Calculated properties

Q: What does Stillinger-Weber (force field) give for rhombohedral Hg5STe4 (R3m) (remark: without LO-TO splitting)?
A: The highest-frequency Γ mode without LO–TO splitting is 312 cm⁻¹.

Task: estimate the PET-OMat-S (machine-learned potential) result for orthorhombic TlBiW2O6 (Pmm2) (remark: without LO-TO splitting).
Answer: highest-frequency Γ mode without LO–TO splitting 621 cm⁻¹

Measurements on unstrained BaTiO3 (tetragonal perovskite, P4mm) find a highest zone-centre phonon of 520 cm⁻¹ (powder, 300 K, Raman spectroscopy).
Task: estimate the rigid-ion Morse (force field) result for tetragonal BaTiO3 ((001) biaxial strain, ε∥ = +1.5%, ε⊥ = 0) (remark: doubtful; without LO-TO splitting).
Answer: highest-frequency Γ mode without LO–TO splitting 623 cm⁻¹

Task: estimate the PBEsol result for cubic CoGe (Pm-3m) (remark: without LO-TO splitting).
Answer: highest-frequency Γ mode without LO–TO splitting 179 cm⁻¹

Task: estimate the PBE result for Sn2ZnS2Se (P3m1) (remark: without LO-TO splitting).
Answer: highest-frequency Γ mode without LO–TO splitting 327 cm⁻¹

Q: What does PBE give for monoclinic Sn2CSi5 (Cm) (remark: without LO-TO splitting)?
A: The highest-frequency Γ mode without LO–TO splitting is 546 cm⁻¹.

Q: What does Stillinger-Weber (force field) give for an isolated sheet of WMoSe4 (biaxial in-plane strain ε = +4%) (remark: without LO-TO splitting)?
A: The highest-frequency Γ mode without LO–TO splitting is 392 cm⁻¹.

As measured, unstrained GaSb (zinc blende, F-43m) has a highest zone-centre phonon of 225.6 cm⁻¹ (Raman scattering).
Task: estimate the PBEsol result for wurtzite GaSb (uniaxial strain ε = -1.5% along [0001]) (remark: without LO-TO splitting).
Answer: highest-frequency Γ mode without LO–TO splitting 224 cm⁻¹

Q: What does PBEsol give for rhombohedral MgSnCSe (R3m) (uniaxial strain ε = -2.4% along [11-20]) (remark: without LO-TO splitting)?
A: The highest-frequency Γ mode without LO–TO splitting is 636 cm⁻¹.

Q: What does EAM (force field) give for L12 AuCu3 (Pm-3m) (uniaxial strain ε = +2% along [001]) (remark: without LO-TO splitting)?
A: The highest-frequency Γ mode without LO–TO splitting is 229 cm⁻¹.

Task: estimate the SevenNet-0 (machine-learned potential) result for monoclinic Ir2PtNiSi4 (Pm) (remark: without LO-TO splitting).
Answer: highest-frequency Γ mode without LO–TO splitting 367 cm⁻¹

Experiment gives unstrained C (P63/mmc) a highest zone-centre phonon of 1338 cm⁻¹ (polycrystal, UV Raman).
Q: What does GFN1-xTB (tight binding) give for graphite (C) (P6_3/mmc) (+3.38% [1-100]/[11-20] shear strain) (remark: without LO-TO splitting)?
A: The highest-frequency Γ mode without LO–TO splitting is 1516 cm⁻¹.